Q: What does HISS give for oxygen vacancy (V_O) close to the interface between amorphous HfO<sub>2</sub> and amorphous InGa<sub>3</sub>Zn<sub>2</sub>O<sub>8</sub> (5.8 Å into the amorphous HfO2 from interface 1, total charge +1, reaction: H in the O vacancy → the vacancy + H on a nearby anion) (remark: one path at one site in one model; may include a change elsewhere in the stack; not checked against measurements)?
A: The ΔE‡ (forward) is 2.83 eV.

Task: estimate the GGA-PBEsol result for the band of the torsion of OH bonded to Si (one mode per cell) at the reacting site after the step O-HfCl3* + NH3 → O-HfCl2(NH2)* + HCl (earlier: HfCl4 binds at O-H and loses Cl as HCl) on Q³ α-cristobalite SiO<sub>2</sub>(101) surface (4.9 SiOH nm⁻²) (1.6 nm² surface cell) (remark: not checked against measurements; the product may have lower forms; rough, from few k-points).
Answer: IR intensity per cell summed over both in-plane directions 130 km/mol

Task: estimate the r²SCAN result for SrCd<sub>2</sub> [Imma, #74] (cell setting with a < b < c).
Answer: a-axis lattice constant 5.089 Å, cell parameter along the b axis 8.100 Å and c-axis lattice parameter 8.448 Å
In the lab, it shows a = 5.046, b = 8.008, c = 8.451 Å (diffraction, on the paper's own axes).

Task: estimate the r2SCAN ΔSCF result for antisite Si on the N sublattice next to O at an interstitial site in beta-Si<sub>3</sub>N<sub>4</sub> [P6<sub>3</sub>/m, #176] (charge -3, on the N site with 3 Si at 1.73 to 1.74 Å, atom: N with 3 Si at 1.67 to 1.88 Å, 2.8 Å from the defect) (remark: such values missed their lab check).
Answer: N 1s binding energy shift with respect to the corresponding site in the pristine bulk -2.64 eV, N 1s XPS chemical shift vs. the mean of all nitrogen sites in the defect-free crystal -2.54 eV, N 1s initial-state CLS vs. the equivalent site in defect-free bulk -2.28 eV and final-state contribution to the N 1s core-level shift relative to the same site in the perfect crystal -0.36 eV

Q: What does LAK on r2SCAN geometries give for an O atom (bonded to 1 In and 3 Zn; 3.08 Å from the defect) at interstitial H (charge -1; as H on metal; nearest metals Ga at 1.8 Å, In at 2.1 Å, Zn at 2.6 Å, Zn at 2.7 Å and In at 3.0 Å) in amorphous oxide with a metal composition of In:Ga:Zn = 2:1:1 (remark: such values missed their lab check; a learned potential made the glass; usually not the lowest form at this charge; the sign means little, as η is near 1)?
A: The oxygen-17 quadrupolar coupling C_Q is -3.17 MHz.

Q: What does transition-state theory on PBEsol with r2SCAN+rVV10's prefactor give for a single Ir adatom at a B-type step on Ir(111) with Al in every other edge site (remark: the same calculation in r2SCAN+rVV10 missed its lab check on barriers; the adatom is metastable, as it's lower once it enters or rearranges the surface; the added element's arrangement is assumed)?
A: The hopping rate per path along the step edge, at its foot, at 25 °C is 0.0063 s⁻¹, the hopping rate per path along the step edge, at its foot, at 100 °C is 4.9 s⁻¹, the hopping rate per path along the step edge, at its foot, at 250 °C is 9500 s⁻¹ and the hopping rate per path along the step edge, at its foot, at 400 °C is 640000 s⁻¹.

Q: What does DD-r2SCAN give for F at the O position next to F at the O position in α-Al<sub>2</sub>O<sub>3</sub> [R-3c, #167] (lowest-energy configuration for each charge state) (remark: the pair may not be bound; not checked against measurements)?
A: The lowest eigenvalue of the elastic dipole tensor in charge state +2, with the Fermi level at the VBM (positive for lattice expansion) is -1.2 eV, the elastic dipole P<sub>mid</sub> (intermediate eigenvalue, positive for outward expansion of the crystal), charge +2, E<sub>F</sub> = VBM is 1.9 eV and the largest eigenvalue of the defect force-dipole tensor at charge +2, with the Fermi level at the valence band edge (positive when the defect expands the lattice) is 17.8 eV.

Task: estimate the PBEsol ΔSCF on r2SCAN geometries result for a Hf atom (bonded to 5 O at 2.00 to 2.46 Å and 1 Mo at 3.46 Å; 2.5 Å into the monoclinic HfO2(010) from the electrode's outer plane) in a stack of monoclinic HfO2(010) between Mo(110) electrodes (remark: atoms' shifts narrowly missed their lab check; one small model of the interface; a final state screened by an electron from the metal, up to 1 eV under the poorly screened one; the oxide's binding energies are probably too high).
Answer: Hf 4f BE shift vs. HfF<sub>4</sub>(g) (solid from E<sub>F</sub>, gas from E<sub>vac</sub>) -9.32 eV

Task: estimate the rev-vdW-DF2//r2SCAN+rVV10 result for the etch step *WO2 + *O → WO3(g) (the W is an adatom, and takes O from the terrace) on W(110) with 8.0×10¹⁴ cm⁻² O adsorbed on the terrace (1.13 nm² supercell) (remark: not checked against measurements; a higher saddle may lie on the way).
Answer: activation energy E<sub>a</sub> 0.77 eV, reverse reaction barrier with the products still adsorbed 0.62 eV and largest cumulative energy rise from any state to a later one on the reaction and desorption pathway 5.31 eV

Q: What does r2SCAN+rVV10 give for monoclinic (P21/c) ZrO2 with Lu on 6.25% of the cation sites and Ta on 6.25% of the cation sites (stress-free, one quasi-random Zr28Lu2Ta2O64 cell)?
A: The Z*(Lu), mean is 3.89 e, the Z*(Zr), mean is 5.31 e, the Z*(Ta), mean is 6.32 e and the Z*(O), mean is -2.64 e.

Task: estimate the r²SCAN result for an O atom (bonded to 1 Ga and 2 Zn; 3.21 Å from the defect) at an O vacancy (charge 0; the missing O was bonded to 2 Ga and 1 Zn; nearest metals Ga at 1.6 Å, Ga at 1.7 Å, Zn at 2.6 Å, Ga at 3.3 Å and Zn at 3.5 Å) in low-density amorphous InGaZnO<sub>4</sub> (5.24 g/cm³) (remark: such values missed their lab check; a learned potential made the glass).
Answer: oxygen-17 quadrupolar coupling C_Q 4.50 MHz and asymmetry parameter η of the electric field gradient tensor 0.09

Q: What does PBE0-D3(BJ)//ωB97X-D3(BJ) give for the gas-phase dissociative electron attachment e⁻ + MoCpH(CO) → MoCpH⁻ + CO (remark: not checked against measurements)?
A: The 0 K thermochemical limit for the reaction is 1.07 eV.

Q: What does PBEsol on HSE06 geometries give for C at the O position next to a vacant O site in baddeleyite (ZrO<sub>2</sub>) (charge -1, spin 1/2, on the O site with 4 Zr at a mean 2.21 Å and the O site with 3 Zr at a mean 2.09 Å, about C1 symmetry, nucleus: Zr with 6 O at 2.10 to 2.30 Å and 1 C at 2.19 Å, 6.19 Å from the atom with the most spin) (remark: hardly checked against measurements for such a metal; the orbital term is left out, and may be large; the isotropic part lacks core polarization)?
A: The b(⁹¹Zr) (axial hf coupling, A∥ = a + 2b) is -1.43 MHz.

Q: What does RPBE ΔSCF on r2SCAN+rVV10 geometries give for a Cl atom (bonded to 3 Ru of the surface) of reacted SiMeCl3 (split into CH3Cl2Si (on Ru) and Cl (on Ru)) on bare Ru(0001) (coverage 0.99 per nm²) (remark: its lab check passed, but had no case like this; other products may be lower)?
A: The Cl 2p3/2 XPS peak position on a Fermi-referenced binding-energy scale calibrated with one measured line is 198.93 eV.

Task: estimate the TASK result for O vacancy with 2 added F atoms near the amorphous HfO<sub>2</sub>/amorphous In<sub>2</sub>O<sub>3</sub> interface (2.0 Å deep in a-HfO<sub>2</sub>, measured from interface 1) (remark: one site in one model; the glass itself may hold the carrier; the same calculation in HSE06 missed its lab check).
Answer: defect level (+1/0) above E<sub>V</sub> of a-In<sub>2</sub>O<sub>3</sub> 0.11 eV

Task: estimate the harmonic transition-state theory on rev-vdW-DF2 result for the reaction iPr-amd* → CH3CH(CH3)NC(CH2)NCH(CH3)CH3* + H* on Si-terminated CoSi2(111) (iPr-amd: N,N'-diisopropylacetamidinate) (remark: this method missed its lab check on barriers).
Answer: log10 of the rate constant of the forward reaction in s⁻¹ at 200 °C 6.8, log10 of the rate constant of the forward reaction in s⁻¹ at 300 °C 7.9, log10 of the rate constant of the forward reaction in s⁻¹ at 400 °C 8.7 and base-10 logarithm of the per-site reverse rate constant in s⁻¹ at 300 °C and unit coverages 8.5

Q: What does HSE06 on r2SCAN geometries give for a Ga atom (bonded to 4 O; 3.10 Å from the defect) at an O vacancy holding one H (charge -1; as H on metal; the missing O was bonded to 2 In, 1 Ga and 1 Zn; nearest metals Ga at 2.1 Å, In at 2.1 Å, Zn at 2.4 Å, In at 2.5 Å and In at 3.6 Å) in amorphous oxide with a metal composition of In:Ga:Zn = 3:2:1 (remark: such values missed their lab check; a learned potential made the glass; metals trap two of the electrons, and in HSE06 such forms are almost never as stable as charge +1; includes a lasting rearrangement of the glass)?
A: The ⁷¹Ga NMR quadrupolar coupling parameter C_Q is -10.9 MHz.

Q: What does scalar-relativistic r2SCAN give for an isolated F⁰–Ru⁰ atom pair (lowest of the calculated electronic states)?
A: The HOMO level at 1.1 Å separation is -4.33 eV, the HOMO level at 1.2 Å separation is -3.98 eV, the HOMO level at 1.3 Å separation is -4.15 eV, the HOMO level at 1.4 Å separation is -3.99 eV, the HOMO level at 1.5 Å separation is -3.91 eV and the HOMO level at 1.6 Å separation is -4.58 eV.

Task: estimate the TASK on r2SCAN+rVV10 geometries result for a wurtzite AlN(0001) capacitor with Ru(0001) electrodes under short-circuit boundary conditions (6 cation planes thick, hcp Ru strained to fit the film, abrupt single-domain model) (remark: the same calculation in r2SCAN+rVV10 missed its lab check; the film is so thin that its interfaces distort its middle; sensitive to the k-mesh; includes any change in the interface's bonding).
Answer: n-type SBH difference between polarization states (away from minus toward the electrode) -0.13 eV

Q: What does DFT-LDA give for wurtzite ZnO doped with 66.7% Mg on the cation sites ((0001) film, ε<sub>xx</sub> = ε<sub>yy</sub> = 0%, single SQS cell (Mg<sub>32</sub>Zn<sub>16</sub>O<sub>48</sub>), single ferroelectric domain) (remark: not checked against measurements)?
A: The piezoelectric stress constant e33 is 1.70 C/m², the piezoelectric stress constant e31 is -0.70 C/m², the piezoelectric stress constant e15 is -0.46 C/m² and the effective piezoelectric stress coefficient e<sub>31</sub>,f of a clamped film is -1.81 C/m².

Task: estimate the r2SCAN+rVV10//rev-vdW-DF2 result for *Al(C<sub>2</sub>H<sub>5</sub>)<sub>2</sub> + *CuI → *Al(C<sub>2</sub>H<sub>5</sub>)<sub>2</sub>I + *Cu on Al-terminated θ-phase CuAl<sub>2</sub>(001) (remark: this method puts whole depositions too far uphill; the surface itself rearranges).
Answer: reaction energy for separately adsorbed reactants and products -0.01 eV

Q: What does ωB97M-V//r2SCAN+rVV10 give for XeF2 adsorbed on amorphous HfO2 with 6.7 OH per nm² (coverage 0.84 per nm², intact) (remark: not checked against measurements; one small patch, and a learned potential made the glass; at best metastable, as a reacted form is lower in r2SCAN+rVV10)?
A: The ΔE<sub>ads</sub> (negative means binding) is -0.72 eV.

Task: estimate the ωB97M(2)//PBE0-D3(BJ) result for the gas-phase reaction SiCl3OCH(CH2N(CH3)2)(CH3) → CH3N(CH2)CH3 + SiCl3OCHCH3 (remark: not checked against measurements).
Answer: molar enthalpy of reaction at 298 K 348.9 kJ mol⁻¹

Task: estimate the PBE0-D3(BJ) result for the gas-phase reaction InMe2(NHtBu) → InMe2 + NHtBu (remark: not checked against measurements).
Answer: enthalpy of bond dissociation at 298 K 280.1 kJ mol⁻¹ and entropy of reaction at 298 K and 1 bar 193 J/(mol K)

Q: What does ωB97X-D3(BJ) give for the bimolecular gas-phase exchange AlH(CH<sub>3</sub>)<sub>2</sub> + SiCl<sub>4</sub> → AlH(CH<sub>3</sub>)Cl + SiCl<sub>3</sub>CH<sub>3</sub>?
A: The length of the newly formed Al–Cl bond in the first product is 2.10 Å, the Mayer bond order (MBO) of the newly formed Al–Cl bond in the first product is 1.16, the Hirshfeld charge of Al in the first product is 0.55 e, the length of the newly formed Si–C bond in the second product is 1.84 Å, the Si-C Mayer BO (bond formed, product 2) is 1.18 and the partial atomic charge of silicon in the second product (Hirshfeld method) is 0.36 e.

Task: estimate the PBEsol ΔSCF on r2SCAN geometries result for an N atom (bonded to 5 Ti at 2.08 to 2.17 Å and 1 Al at 2.28 Å; bonded to the added Al; 2.1 Å into the electrode from the electrode's outer plane) at Al on Ti's site (in the electrode's outer plane) in a stack of monoclinic HfO2(010) between TiN(001) electrodes with 3.7 more O per nm² (remark: atoms' shifts narrowly missed their lab check; one small model of the interface).
Answer: N 1s CLS vs. the same atom with the defect absent -0.30 eV, initial-state contribution to the N 1s core-level shift relative to the same atom without the defect -0.28 eV and contribution of final-state screening to the nitrogen 1s XPS shift compared with the same atom without the defect -0.02 eV

Q: What does r2SCAN+rVV10 give for wurtzite GaN doped with 8.33% Lu on the cation sites (-3% biaxially strained (0001) film, disorder represented by a single Ga<sub>44</sub>Lu<sub>4</sub>N<sub>48</sub> SQS, concerted polarization flip through the flat-layered hexagonal structure)?
A: The transition-state cell volume normalized per cation site is 24.69 Å³, the ratio of lattice constants c/a at the transition state is 1.869 and the computed bandgap energy (at the transition state) is 1.80 eV.

Task: estimate the rev-vdW-DF2 result for the bond-breaking step that turns adsorbed HCHO into adsorbed HCO plus hydrogen adatom on Al/Sc-terminated Al<sub>3</sub>Sc(111).
Answer: C–H distance in the transition state, breaking bond 1.72 Å, ν<sub>imag</sub> of the transition state (magnitude, slab frozen) 810 cm^-1, q<sub>ads</sub>(TS), net Bader charge -1.97 e and ZPE correction to the forward barrier -0.16 eV

Q: What does r²SCAN give for tetragonal (P42/nmc) ZrO2 with Sr on 3.12% of the cation sites and compensating vacancies on 1.56% of the O sites (clamped to the polar phase's (111) plane at 0% biaxial strain, in its own lowest orientation, one quasi-random Zr31SrO63 cell) (remark: the same calculation in r2SCAN+rVV10 missed its lab check)?
A: The energy relative to the polar orthorhombic Pca2_1 film is 21.7 meV per formula unit.

Q: What does transition-state theory on rev-vdW-DF2//r2SCAN+rVV10 give for the reaction Hf(NEtMe)4 → Hf(NEtMe)3* + NEtMe* (Hf(NEtMe)4 = tetrakis(ethylmethylamido)hafnium) at a full inhibitor layer of acetylacetone (enol) (bound by Hacac → C5H7O2* + ½ H2; 2.7 per nm²), less one molecule per cell, on clean Cu(111) surface (surface cell area 1.48 nm², p = 10 Pa) (remark: not checked against measurements; an unconfirmed saddle; the inhibitors move aside, over an unknown barrier; the product can fall back, so it assumes a further step that takes 1 s; with estimated vibrations)?
A: The log₁₀ of the net reaction rate per surface site (s⁻¹) at 150 °C, side reactions ignored is -25.0, the log₁₀ of the net reaction rate per surface site (s⁻¹) at 250 °C, side reactions ignored is -23.4 and the log₁₀ of the net reaction rate per surface site (s⁻¹) at 350 °C, side reactions ignored is -22.3.

Task: estimate the r2SCAN+rVV10 result for a free-standing (100) film of 7 cation layers cut from body-centred tetragonal (P42/mnm) GaN (indexed on a 5.5 × 5.5 × 3.2 Å cell, bare) (remark: not checked against measurements).
Answer: surface formation energy (mean of both faces) 1.49 J m⁻², ΔE vs. bulk WZ (P63mc) 357.6 meV per cation, energy of the crystal that it was cut from relative to the bulk wurtzite (P63mc) phase 125.9 meV per cation and size of the vacuum-level shift from one face to the other 0.00 eV

Q: What does r2SCAN-D4//ωB97X-D3(BJ) give for the dissociation of an isolated CFBr<sub>3</sub> molecule into CFBr<sub>2</sub> and Br⁻ upon capture of a free electron (remark: not checked against measurements)?
A: The 0 K thermochemical limit for the reaction is -0.95 eV.